Computed values

| Crystal | Space group | Case | Theory | Computed band gap [eV] | lab value |
|---|---|---|---|---|---|
| Zr3Mg2 | No. 166 | - | r2SCAN meta-GGA | 0.00 | - |
| Zn6S5Te | No. 156 | - | HSE06 hybrid DFT | 1.19 | - |
| Ba2SrP2O6 | C2/m | on the lattice of Ba2SrB2O6 | HSE06 hybrid DFT | 0.87 | - |
| Cs2Cd2SnTe4 | No. 12 | under uniaxial strain of -2% in the [100] direction | HSE06 hybrid DFT | 1.63 | - |
| NbZn2Ag | No. 123 | lattice fixed to that of NbAu2Ag | HSE06 hybrid DFT | 0.00 | - |
| β-MoNi4 | - | -3% equibiaxial strain in (001) | HISS | 0.00 | unstrained MoNi4 (I4/m): band gap 0 eV (metallic, no gap) |
| YLuO2H2 | P-4m2 | on the lattice of LaYO2H2 | HSE06 hybrid DFT | 4.62 | - |
| Ta3Au | No. 65 | - | HSE06 hybrid DFT | 0.00 | Ta3Au (A15, Pm-3n): band gap 0 eV (a metal, no gap) |
| zincblende Si0.5Ge0.5 | - | - | HSE06 hybrid DFT | 1.10 | Si0.5Ge0.5 (alloy, amorphous): optical gap 1.43 eV (film, hydrogenated a-Si,Ge:H, about 50 at.% Ge, magnetron sputtered, Tauc plot) |
| Li2BaMg2Ge2 | No. 166 | - | DFT-LDA | 0.00 | - |
| InAlPSb | No. 160 | - | optB86b-vdW | 0.00 | - |
| LaYO2Se | No. 107 | - | r²SCAN0 | 4.34 | - |